{"formula": "MgO₃Si ilmenite", "case": "indium replacing silicon (InSi), site fraction 1/8", "xc": "HSE06", "remark": "doubtful: it includes the strain energy of another functional's geometry", "substitutional energy [eV]": 7.80}
{"formula": "In₂S₂Se", "case": "antimony replacing selenium (SbSe) in a sheet, 25% Sb doping", "xc": "PBEsol", "remark": "doubtful", "vacuum work function [eV]": 5.93}
{"formula": "stannite Cu₂Se₄SnZn", "case": "aluminum replacing copper (AlCu), site fraction 1/8", "xc": "HSE06", "remark": "doubtful: it includes the strain energy of another functional's geometry", "substitutional energy [eV]": 0.48}
{"formula": "SnGe4C2Si", "sg": "I-4", "xc": "PBEsol", "average electron effective mass [m₀]": 0.12}
{"formula": "ordered Hf₀.₅Ti₂.₅VN₂", "sg": "Pm", "xc": "HSE06", "formation energy from the elements [eV/atom]": -1.27}
{"formula": "La₃Sn₃Y₂", "sg": "P6₃/mcm", "case": "neutral lanthanum on the yttrium site (LaY), relative to the pure elements, supercell of 32 atoms", "xc": "HSE06", "remark": "doubtful: it includes the strain energy of another functional's geometry", "energy of formation [eV]": 0.11}
{"formula": "NbRuP", "sg": "Pnma", "case": "(001) surface, 14.3 Å film", "xc": "HSEsol", "computed E_gap [eV]": 0.00}
{"formula": "Sc6ZrSe8", "sg": "I4/mmm", "case": "neutral Zr interstitial, 30-atom cell", "xc": "PBEsol", "mean density of states in a window of roughly ±0.4 eV centred on EF [states/eV per atom]": 0.521}
{"formula": "B2 PtAl", "sg": "Pm-3m", "case": "(110) surface, 8.6 Å film", "xc": "r²SCAN", "computed E_gap [eV]": 0.00, "experiment": "bulk PtAl (cubic chiral B20 (FeSi type), P213): band gap = 0 eV (metallic, no gap)"}
{"formula": "CrIn₂O₈Sb", "sg": "Cmmm", "case": "sulfur replacing oxygen (SO) (next to 1 Cr), site fraction 1/16", "xc": "r²SCAN", "remark": "doubtful: the cells may differ in a second way, such as a distortion that only some of them made, so their differences needn't come from the stated change", "computed largest gap near EF [eV]": 0.236, "computed gap between the highest occupied and lowest unoccupied levels [eV]": 0.000}
{"formula": "ordered Mg₀.₂₅Cd₀.₂₅Hg₀.₅Te", "sg": "P4mm", "xc": "r²SCAN", "mean density of states in a window of roughly ±0.4 eV centred on EF [states/eV per atom]": 0.429}
{"formula": "BiInN₂Ti₄", "sg": "P-6m2", "case": "oxygen replacing nitrogen (ON), site fraction 1/8", "xc": "r²SCAN", "cell length a [Å]": 3.221, "cell length c [Å]": 13.38, "⟨dNN⟩ (dopant site, 6-fold coordination) [Å]": 2.134, "ΔV_atom/V_atom [%]": 0.141}
{"formula": "Co₇Pt", "sg": "Fm-3m", "case": "copper replacing cobalt (CuCo) (next to 12 Co), site fraction 1/28", "xc": "WC", "mean density of states in a window of roughly ±0.4 eV centred on EF [states/eV per atom]": 1.184, "spin polarisation of the electronic states near the Fermi level [%]": -64.67, "total spin magnetic moment of the cell [Bohr magnetons]": 46.28, "largest local spin magnetic moment μ_spin [Bohr magnetons]": 1.773}
{"formula": "RhSc₃(010)", "sg": "Pnma", "case": "slab thickness = 12.6 Å", "xc": "PBEsol", "vacuum work function [eV]": 3.00}
{"formula": "CuGaHf₂", "sg": "Fm-3m", "xc": "PBEsol", "mean density of states in a window of roughly ±0.2 eV centred on EF [states/eV per atom]": 0.321, "mean carrier speed at the Fermi energy [10⁵ m/s]": 3.217}
{"formula": "Ag₇Al₅Y", "sg": "C2", "case": "silicon replacing aluminum (SiAl) (next to 6 Ag and 4 Al), site fraction 1/10", "xc": "HSE06", "mean density of states in a window of roughly ±0.4 eV centred on EF [states/eV per atom]": 0.241}
{"formula": "Br₂IInK", "sg": "P1", "xc": "SCAN+rVV10", "remark": "doubtful: it includes the strain energy of another functional's geometry", "formation energy from the elements [eV/atom]": -1.36}
{"formula": "CdZnTe2", "sg": "C2", "case": "Ag substituting for Cd (site 2 of 3), 1 in 9", "xc": "BLYP", "remark": "doubtful: it includes the strain energy of another functional's geometry", "substitutional energy [eV]": 1.15}
{"formula": "Pt₄Sb₄Zr₃", "sg": "I-42m", "case": "neutral antimony on the zirconium site (SbZr) (site 1 of 2), 33 atoms per supercell", "xc": "HSE06", "computed largest gap near EF [eV]": 0.636, "computed gap between the highest occupied and lowest unoccupied levels [eV]": 0.000}
{"formula": "Ca₃GeN₃", "sg": "R-3", "xc": "PET-OMAD-S (machine-learned potential)", "compression modulus [GPa]": 92}
{"formula": "GaP₃Se₄Y₈", "sg": "R-3m", "case": "chlorine replacing selenium (ClSe) (site 2 of 2), site fraction 1/8", "xc": "r²SCAN+D3(BJ)-ATM", "mean density of states in a window of roughly ±0.4 eV centred on EF [states/eV per atom]": 0.305}
{"formula": "V2O5", "sg": "Cc", "case": "neutral H interstitial, 28-atom cell, V-rich", "xc": "WC", "remark": "doubtful: it includes the strain energy of another functional's geometry", "energy of formation [eV]": -0.77}
{"formula": "BiIn₂Ni₃", "sg": "P-6m2", "case": "neutral nickel on the bismuth site (NiBi), relative to the pure elements, supercell of 36 atoms", "xc": "MACE-MPA-0 (machine-learned potential)", "energy of formation [eV]": 0.57}
{"formula": "Rh₄Sc₃Te₄Y", "sg": "P-43m", "xc": "HSE06", "computed E_gap [eV]": 1.03}